DFT results

formula & symmetry & system & theory & remark & result & lab value \\
\hline
hexagonal Mn$_5$Sn$_3$ & P6$_3$/mcm, #193 & - & PET-OMat-S (machine-learned potential) & - & volume 17.2 Å³ per atom & - \\
trigonal ordered In$_{0.75}$Ga$_{0.25}$Se & P3m1, #156 & -1% isotropic strain within the (0001) plane & PET-OMat-S+D3(BJ) (machine-learned potential) & - & energy relative to the unstrained cell 1.485 meV/atom; mean in-plane stress, positive in tension -0.875 GPa & - \\
BiSbTe$_3$ & - & nanosheet & r²SCAN & doubtful & calculated smallest direct gap 1.304 eV & - \\
SnGeRhVTe6 & - & sheet, +4.8% biaxial strain in its plane & PBEsol+U & - & largest spin moment on one atom 2.188 μB & - \\
orthorhombic Ag$_3$In$_3$Sn$_2$ & Pmm2, #25 & under an applied pressure of 1 GPa & DFT-LDA & - & volume 21.4 Å³ per atom & - \\
tetragonal KLaRu$_2$O$_6$ & P4/mmm, #123 & - & r²SCAN & doubtful: it includes the strain energy of another functional's geometry & formation energy -1.94 eV per atom & - \\
tetragonal NbZrC$_2$ & P4/mmm, #123 & using the HfZrC$_2$ cell parameters & GGA-PBEsol & - & lowest optical phonon at the zone centre (negative if imaginary) 201.0 cm⁻¹ & - \\
TiSiC2 & P63mc & - & GGA-PBE & - & lattice constant a 3.193 Å; lattice constant c 10.73 Å; density 3.506 g/cm³; mean distance to the nearest neighbour 1.940 Å & - \\
HfZr3 & P63/mmc & +1.6% biaxial strain in the (0001) plane & GGA-PBEsol & - & volume 22.7 Å³ per atom & - \\
tetra-auricupride (AuCu) & - & under an applied pressure of 4.5 GPa & WC & - & calculated band gap 0.00 eV & - \\
trigonal Mg$_3$CdZn$_2$Te$_6$ & P3m1, #156 & - & GGA-PBE & - & lowest optical phonon at the zone centre (negative if imaginary) 19.86 cm⁻¹ & - \\
hexagonal NaNiO$_2$ & P6$_3$/mmc, #194 & - & GGA-PBEsol & - & density of states within about 0.2 eV of the Fermi level 0.591 states/eV per atom; spin polarisation near the Fermi level 75.87 %; largest spin moment on one atom 0.670 μB & NaNiO2 (monoclinic Jahn-Teller distorted layered structure, C2/m): ordered moment = 1 μB (powder, for Ni, neutron diffraction) \\